First-principles data

* Na$_2$SbTe$_4$Y (P2/m, No. 10): r2SCAN+rVV10 mean atomic volume 31 Å³ per atom
* BaBe2(BO3)2 (C2/c): r²SCAN mean atomic volume 11 Å³ per atom; vs experimental value: BaBe2(BO3)2 (Fddd): volume = 10.89 Å³/atom (diffraction)
* Au$_{10}$LaPt$_2$ (Fmmm, No. 69): r²SCAN mean atomic volume 19 Å³ per atom
* Hg$_2$K$_2$STe$_2$ (C2/m, No. 12): r2SCAN+rVV10 mean atomic volume 33 Å³ per atom
* InRuSn (P4/nmm, No. 129): r²SCAN mean atomic volume 20 Å³ per atom
* NbIr3 (Pm-3m): r²SCAN mean atomic volume 15 Å³ per atom; vs experimental value: volume = 14.72 Å³/atom (diffraction)
* CoV5O12 (P1): r2SCAN+U mean atomic volume 13 Å³ per atom
* AgCs$_3$O$_8$Te$_2$ (P-3m1, No. 164): r²SCAN mean atomic volume 21 Å³ per atom
* LaCuMg2S4 (Cmcm): r²SCAN mean atomic volume 19 Å³ per atom
* LuMnRbTe$_3$ (Cmcm, No. 63): r2SCAN+rVV10 mean atomic volume 33 Å³ per atom
* C$_7$H$_{10}$O$_5$ (P1, No. 1): r2SCAN+rVV10 mean atomic volume 8 Å³ per atom; vs experimental value: volume = 8.71 Å³/atom (100 K, diffraction)
* CaPdSr$_2$ (Cmcm, No. 63): r²SCAN mean atomic volume 37 Å³ per atom
* ZrNiSn (P63mc): r²SCAN mean atomic volume 18 Å³ per atom; vs experimental value: ZrNiSn (F-43m): volume = 18.91 Å³/atom (diffraction)
* La3Pd12Ga (P4/mmm): r²SCAN mean atomic volume 18 Å³ per atom
* Pt$_2$RhTa$_3$ (P4/mmm, No. 123): r²SCAN mean atomic volume 16 Å³ per atom
* Ag2Au3Sn2 (C2/m): r²SCAN mean atomic volume 20 Å³ per atom
* AuMg$_2$NNi (P4/mmm, No. 123): r²SCAN mean atomic volume 14 Å³ per atom
* Dy4Po3S4 (C2/m): r2SCAN+rVV10 mean atomic volume 28 Å³ per atom
* In$_{12}$La$_3$Zr (P4/mmm, No. 123): r²SCAN mean atomic volume 26 Å³ per atom
* C$_4$H$_5$FO$_2$ (P2$_1$/c, No. 14): r2SCAN+rVV10 mean atomic volume 9 Å³ per atom; vs experimental value: volume = 10.01 Å³/atom (150 K, diffraction)
* Au$_4$MgTi (Cmmm, No. 65): r²SCAN mean atomic volume 17 Å³ per atom
* F$_9$MgNi$_2$Tl$_3$ (P-3m1, No. 164): r2SCAN+U mean atomic volume 14 Å³ per atom
* Cu$_2$CeKF$_8$ (I422): r2SCAN+U mean atomic volume 14 Å³ per atom
* As$_2$O$_{12}$S$_3$ (P2$_1$/c, No. 14): r2SCAN+rVV10 mean atomic volume 14 Å³ per atom; vs experimental value: volume = 14.04 Å³/atom (diffraction)